Q: What does PBEsol+D3 give for wurtzite GaSb in P63mc?
A: The volume per atom is 28.6 Å3/atom.

Task: estimate the GGA-PBEsol result for MgCdZnS3 in P3m1 ((0001) biaxial strain, ε = +1.2%).
Answer: directionally averaged hole effective mass (harmonic mean) 0.478 m_0

Task: estimate the LDA result for HgZnS2 in P3m1 ((0001) biaxial strain, ε = -1%).
Answer: calculated E_g 0.00 eV

Q: What does GGA-PBE give for TiNbGeSi3 in C2 (uniaxial strain ε = -0.5% along [100])?
A: The N(E_F) is 0.261 states/eV per atom.

Q: What does SevenNet-l3i5 (machine-learned potential) give for BaFe2P2O8 in P-1 (uniaxial strain ε = +0.8% along [010])?
A: The volume per atom is 13.0 Å3/atom.

Q: What does PBE+D3(BJ) give for CuAu-ordered Ga2AsSb ((001) biaxial strain, ε = +1%)?
A: The energy difference ΔE with respect to the unstrained lattice is 1.495 meV per atom and the direction-averaged in-plane stress σ_ip (positive for tension) is 0.879 GPa.

Task: estimate the SevenNet-0 (machine-learned potential) result for MgLi2 in Fd-3m ((001) biaxial strain, ε = -1%).
Answer: min. optical phonon freq. at Γ (imag. as negative) -42.71 cm-1

Q: What does r2SCAN+rVV10 give for GeZrN2 in R-3m?
A: The C44 is 78.40 GPa, the Poisson's ratio (Hill) is 0.247, the longitudinal wave velocity of the polycrystalline aggregate is 7.007 km s⁻¹, the polycrystalline transverse sound velocity is 4.060 km s⁻¹ and the elastic Debye temperature θ_D is 572.2 K.

Experiment gives MnAl (phase not stated) a formation enthalpy of -43.4 kJ/mol.
Q: What does GGA-PBEsol give for MnAl in Pm-3m?
A: The formation energy is -0.22 eV atom⁻¹.

Q: What does GGA-PBE give for CoAgCu6 in P4/mmm ((001) biaxial strain, ε = -1%)?
A: The magnetic moment per atom is 0.14 Bohr magnetons per atom.

Q: What does PET-MAD-S 1.6 (machine-learned potential) give for Hf2ZrTiO8 in Pm (+1.6% uniaxial strain along [010], other dimensions held)?
A: The energy difference ΔE with respect to the unstrained lattice is 2.312 meV per atom and the uniaxial tensile stress (negative in compression) is 4.115 GPa.

Task: estimate the LDA result for MnNi2Si in Fm-3m.
Answer: density of states within about 0.2 eV of the Fermi energy 0.710 states/eV per atom, mean magnitude of the group velocity on the Fermi surface 3.740 10⁵ m/s, DOS spin polarization near E_F -28.87 % and largest on-site spin moment 2.973 Bohr magnetons

In the lab, SiC (F-43m) shows a volume of 10.35 Å³/atom (diffraction).
Task: estimate the LDA result for 3C-SiC.
Answer: volume per atom 10.2 Å3/atom

Task: estimate the Stillinger-Weber (force field) result for Zn2SeTe in P3m1.
Answer: bulk modulus B 78 GPa

Task: estimate the GGA-PBEsol result for CoCd2 in Fddd.
Answer: formation energy 0.18 eV atom⁻¹

Q: What does LDA give for In2GeHfO7 in Cm?
A: The formation energy is -2.37 eV atom⁻¹.

Task: estimate the HSE06@PBE result for Ga3P2N in Cc.
Answer: calculated min. direct gap 1.976 eV

Task: estimate the SevenNet-l3i5+D3(BJ) (machine-learned potential) result for RbLiClBr in R3m (remark: without LO-TO splitting).
Answer: highest optical phonon frequency at Γ 275 cm-1

Q: What does MACE-MPA-0 (machine-learned potential) give for Sc2GaAlO6 in P-6m2 (-1.5% biaxial strain in the (10-10) plane)?
A: The energy difference ΔE with respect to the unstrained lattice is 4.319 meV per atom and the direction-averaged in-plane stress σ_ip (positive for tension) is -4.256 GPa.

Task: estimate the GFN1-xTB (tight binding) result for Sn3Ge6Si in R3m.
Answer: C44 23.78 GPa

Q: What does r²SCAN give for GeSi5 in P3m1?
A: The bulk modulus B is 94 GPa.

Task: estimate the GGA-PBE result for L12 PdAu3 in Pm-3m.
Answer: unit-cell edge length a 4.100 Å, density 16.80 g cm⁻³ and mean nearest-neighbor separation 2.899 Å

Task: estimate the LAK result for Sc2GaAlN4 in P3m1 (-3% (0001) biaxial strain, out-of-plane dimension fixed).
Answer: calculated min. direct gap 3.617 eV

Q: What does GLLB-SC give for GaAl5Sb6 in Cm?
A: The electron effective mass is 0.14 m_0.

Task: estimate the GGA-PBEsol result for a freestanding sheet of InGaTe2 (remark: doubtful).
Answer: VBM depth below vacuum 5.27 eV

Q: What does MACE-MPA-0 (machine-learned potential) give for Mo2CoNiSi2 in R-3m (-1% biaxial strain in the (0001) plane) (remark: doubtful: it relaxed to a cell whose proportions differ from the given one's by over 8%)?
A: The energy difference ΔE with respect to the unstrained lattice is 0.969 meV per atom and the direction-averaged in-plane stress σ_ip (positive for tension) is -1.065 GPa.

Task: estimate the GGA-PBE result for GeSiO4 in P21 (remark: doubtful).
Answer: mean nearest-neighbor separation 1.645 Å

Task: estimate the GGA-PBEsol result for Sr2CaTi3O9 in P4/mmm (pressurized to 3 GPa).
Answer: volume per atom 11.5 Å3/atom

Task: estimate the GGA-PBEsol result for Cs2CdS2O6 in R-3m.
Answer: formation energy -1.62 eV atom⁻¹

Q: What does LDA give for Ti2Fe4SnC in P4/mmm (pressurized to 5 GPa)?
A: The N(E_F) is 0.221 states/eV per atom.

Experimentally, unstrained Y2O3 (Ia-3) has a volume of 14.89 Å³/atom (diffraction).
Task: estimate the GGA-PBE result for Y2O3 in R-3c ((0001) biaxial strain, ε = +0.75%).
Answer: volume per atom 14.9 Å3/atom

Q: What does PET-MAD-S 1.6 (machine-learned potential) give for Ge2SbAlTe5 in P3m1 (40% unlike-species pairs, P3m1 ordering) (remark: doubtful: it includes the strain energy of another functional's geometry)?
A: The total energy with respect to the P3m1 configuration with 20% unlike-atom pairs is 1.553 meV per atom.